First-principles data

Task: estimate the PET-OMat-S (machine-learned potential) result for ZnSiN2 [I-42d] (-1% biaxial strain in the (110) plane) (remark: without LO-TO splitting).
Answer: highest zone-center phonon frequency 880 cm-1

Q: What does rVV10 give for orthorhombic SnCuNiCo [Pmmm, no. 47] (remark: doubtful: it includes the strain energy of another functional's geometry)?
A: The energy of mixing from Ni2CuSn and Co2CuSn in the P4/mmm structure is -10.97 meV/atom.

Q: What does DFT-r2SCAN give for CsYHgF6 [P312] (+1% uniaxial strain along [0001])?
A: The mean transverse strain is -0.202 %.

Q: What does DFT-PBEsol give for rhombohedral Sn3AsO4F3 [R3, no. 146]?
A: The shear modulus (Hill average) is 11.19 GPa, the Young's modulus (Hill average) is 25.76 GPa, the elastic constant C11 is 21.95 GPa, the elastic constant C12 is 3.32 GPa and the elastic constant C13 is 4.93 GPa.

Q: What does DFT-HSE06 give for rhombohedral Pt2Mo3Ta3 [R32, no. 155]?
A: The density of states within about 0.2 eV of the Fermi level is 0.750 states/eV per atom.

Task: estimate the evGW@r2SCAN result for tetragonal Zn2MgO3 [I4/mmm, no. 139] (pressure: 4.5 GPa) (remark: doubtful: differences from other cells or methods may come from unequal k-meshes, smearings or other settings).
Answer: calculated band gap 4.67 eV
Measurements on Zn2MgO3 (alloy, P63mc) find a band gap of 3.99 eV (film, optical transmission).

Task: estimate the SCAN+rVV10 result for 1T-PtS2 (-1.5% isotropic strain within the (10-10) plane).
Answer: energy relative to the unstrained cell 3.988 meV/atom and mean in-plane stress, positive in tension -1.666 GPa

Task: estimate the DFT-PBEsol result for cubic InNi2Nb [Fm-3m, no. 225].
Answer: bulk modulus 187 GPa

Q: What does rVV10 give for fluorite-type BaBr2?
A: The highest zone-centre vibration of the computed cell is 121.0 cm⁻¹.

Task: estimate the PET-MAD-S 1.6 (machine-learned potential) result for trigonal Zr2TaSi3C6 [P3m1, no. 156].
Answer: elastic constant C44 7.53 GPa and Poisson's ratio (Hill average) 0.382

Q: What does SG4 give for scheelite VScO4 (-0.75% isotropic strain within the (001) plane)?
A: The calculated smallest direct gap is 2.377 eV.
Experiment gives unstrained VScO4 (I41/amd) an optical gap of 3.49 eV (77 K, lowest band of the luminescence excitation spectrum).

Q: What does PET-OMat-S (machine-learned potential) give for orthorhombic Bi2CdSr2 [Cmc2_1, no. 36]?
A: The formation energy is -0.70 eV/atom.

Task: estimate the DFT-PBEsol result for trigonal Lu2La4O9 [P-3m1, no. 164] (remark: doubtful).
Answer: mean electron effective mass 1.41 m_e

Q: What does BEEF-vdW give for TaPt2Se5Te [Cm]?
A: The formation energy is -0.39 eV/atom.

Task: estimate the DFT-PBEsol result for tetragonal AlAu5Cd [P4/mmm, no. 123].
Answer: calculated band gap 0.00 eV

Task: estimate the MS-B86bl result for hexagonal InAuZr4N2 [P-6m2, no. 187].
Answer: density of states within about 0.2 eV of the Fermi level 0.485 states/eV per atom

Q: What does DFT-HSE06 give for tetragonal GaAuSe2 [P4_2/m, no. 84] ((110) plane strained biaxially by +2%, remaining dimensions unchanged)?
A: The mean distance to the nearest neighbour is 2.432 Å, the shortest distance from Se to its first shell of neighbours is 2.422 Å and the longest distance from Se to its first shell of neighbours is 2.455 Å.

Q: What does PET-OMAD-S (machine-learned potential) give for monoclinic Sr4P3N [Cm, no. 8] (remark: doubtful: the cell and its end members may not have kept one structure)?
A: The energy of mixing from SrN and SrP in the C2/m structure is 7.843 meV/atom.

Q: What does HISS give for tetragonal W2V5Ti [I4/mmm, no. 139]?
A: The volume is 14.1 Å³/atom.

Q: What does DFT-r2SCAN give for ZrTiTa10 [C2/m]?
A: The volume is 18.3 Å³/atom.

Q: What does PBEsol+D3 give for orthorhombic ZnNa2KH5 [Immm, no. 71] ((001) plane strained biaxially by -1.5%, remaining dimensions unchanged)?
A: The energy relative to the unstrained cell is 2.208 meV/atom and the mean in-plane stress, positive in tension is -1.313 GPa.

Task: estimate the PBEsol0 result for rhombohedral Al2Ga3PAs4 [R3m, no. 160].
Answer: calculated band gap 2.59 eV

Task: estimate the GAM result for TiTaCu [P4/nmm].
Answer: lowest optical phonon at the zone centre (negative if imaginary) 109.8 cm⁻¹

Q: What does PBEsol+D3(BJ) give for monoclinic Sr3Ba3AsP2Br3 [Cm, no. 8]?
A: The volume is 32.0 Å³/atom.

Task: estimate the DFT-PBEsol result for rhombohedral CdK2Rb2P2 [R-3m, no. 166].
Answer: elastic Debye temperature 170.0 K

Q: What does r2SCAN+D4+SOC give for orthorhombic InCs3P2 [Ibam, no. 72] (remark: doubtful)?
A: The hole mass (harmonic mean over directions) is 1.474 m_e.

Q: What does r2SCAN+D3(BJ) give for AuGaS2 [I-42m]?
A: The mean electron effective mass is 1.02 m_e.

Q: What does PET-OMat-S (machine-learned potential) give for orthorhombic RuB2 [Pmmn, no. 59] (shear strain of +2.25% between the [001] and [100] directions) (remark: without LO-TO splitting)?
A: The highest zone-center phonon frequency is 802 cm-1.

Q: What does DFT-PBEsol give for Ti2RuRh [Fm-3m]?
A: The formation energy is -0.74 eV/atom.

Task: estimate the DFT (LDA) result for rhombohedral In2PSb [R3m, no. 160] (pressure: 6 GPa).
Answer: volume 26.6 Å³/atom

Q: What does DFT (LDA) give for Rb4Na2PAs [P-6m2] (remark: doubtful: the gap is so narrow that the bands may be inverted)?
A: The mean electron effective mass is 0.11 m_e.

Q: What does DFT-r2SCAN give for rhombohedral AlCdSbTe [R3m, no. 160]?
A: The bulk modulus is 48 GPa.